Simulation summary

Cd12Zn4OTe15 (space group R3m)
functional: HSEsol
magnetic moment: 0.00 Bohr magnetons per atom

orthorhombic BaSi (space group P212121, no. 19)
functional: r²SCANh
atomic volume: 31.3 Å³ per atom
observed: BaSi (Cmcm): volume 30.97 Å³/atom (diffraction)

(COS)(CO2)5 (space group P21)
functional: r²SCAN+rVV10
crystal density: 1.72 g/cm^3
ΔE vs. competing phases: 35 meV/atom
crystal binding energy relative to isolated atoms: 5.72 eV per atom

orthorhombic LaNb7S16 (space group Pmma, no. 51), element: La
functional: a learned potential, harmonic, on a structure that the potential relaxed and DFT didn't
lowest Γ-point optical phonon frequency from a machine-learned potential (negative if imaginary): -56 cm⁻¹
maximum phonon frequency at Γ from a machine-learned interatomic potential (no NAC): 407 cm⁻¹
lowest phonon frequency at cell-doubling wavevectors from a machine-learning potential (negative if imaginary): -56 cm⁻¹
MLIP minimum phonon frequency ω_min (negative if imaginary, otherwise 0): -56 cm⁻¹
highest phonon wavenumber calculated with a machine-learning force field: 407 cm⁻¹

trigonal Ce2HfN3 (10-12) surface (space group P-3m1, no. 164)
functional: DFT (r2SCAN)
remark: on (10−12), N next to Hf, H to Ce, Hf and N
r2SCAN NH3* dissociation barrier: 0.50 eV
r²SCAN transition state energy for dissociative chemisorption of NH3: -0.18 eV

orthorhombic CuKS4Sc2 (space group Cmcm, no. 63)
functional: hybrid DFT (HSE06)
calculated minimum direct band gap: 1.92 eV
crystal density: 3.28 g/cm^3
ΔE vs. competing phases: 19 meV/atom

cubic PdSnTe (2 1 0) surface (space group P213, no. 198)
functional: DFT (r2SCAN)
E_surf: 0.58 J/m²

BInMgO4 warwickite
functional: r²SCAN+rVV10
atomic volume: 10.6 Å³ per atom

rhombohedral GeSSnTe (space group R3m, no. 160)
functional: DFT (r2SCAN)
ΔH_f: -0.20 eV per atom

monoclinic AsLa2N (space group P21/m, no. 11)
functional: DFT (r2SCAN)
shear modulus: 30 GPa
Young's modulus: 78 GPa

monoclinic Cd7CuGdSe8Te8Zn7 (space group Cm, no. 8)
functional: hybrid DFT (HSE06)
calculated E_gap: 1.64 eV

monoclinic Ga2SSe3Tl2 (space group C2/c, no. 15)
functional: DD-r²SCANH with spin-orbit coupling
calculated E_gap: 2.26 eV

orthorhombic NiSn3Y (1 3 1) surface (space group Cmmm, no. 65), spin-unpolarized
functional: DFT (r2SCAN)
E_surf: 0.84 J/m²

tetragonal CsGe6Ni10 (space group P4/mmm, no. 123)
functional: DFT (r2SCAN)
calculated E_gap: 0.00 eV

tetragonal InMn2N (space group I4/mmm, no. 139)
functional: DFT (r2SCAN)
crystal density: 6.82 g/cm^3
ΔE vs. competing phases: 25 meV/atom
crystal binding energy relative to isolated atoms: 3.77 eV per atom
DOS(E_F): 0.41 per eV per atom

orthorhombic AlAs6Ga3In2 (space group Pmn21, no. 31)
functional: r²SCAN+rVV10
atomic volume: 24.3 Å³ per atom

orthorhombic SSc3Si2 (space group Pmmn, no. 59)
functional: DFT (r2SCAN)
magnetic moment: 0.00 Bohr magnetons per atom

orthorhombic PPdRh (space group Pnma, no. 62)
functional: DFT (r2SCAN)
atomic volume: 13.8 Å³ per atom

orthorhombic B2OsV2 (space group Pmmn, no. 59)
functional: DFT (r2SCAN)
magnetic moment: 0.00 Bohr magnetons per atom

CuI (space group P-3m1)
functional: r²SCAN+D4
magnetic moment: 0.00 Bohr magnetons per atom

hexagonal N3Sc4Si (10-12) surface (space group P63/mmc, no. 194)
functional: r²SCAN+rVV10
work function φ: 3.17 eV

tetragonal Mo2O8Th (space group P4/mcc, no. 124)
functional: DFT (r2SCAN)
crystal density: 4.48 g/cm^3
ΔE vs. competing phases: 12 meV/atom
crystal binding energy relative to isolated atoms: 6.33 eV per atom
observed: Mo2O8Th (β (orthorhombic, low-temperature), Pbca): density 5.01 g/cm³

monoclinic NbS4V2 (space group P21/m, no. 11)
functional: DFT (r2SCAN)
shear modulus: 50 GPa
Young's modulus: 120 GPa

cation-ordered wurtzite N4WZn3
functional: hybrid DFT (HSE06)
calculated E_gap: 3.88 eV
observed: band gap 4.0 eV (powder, diffuse reflectance)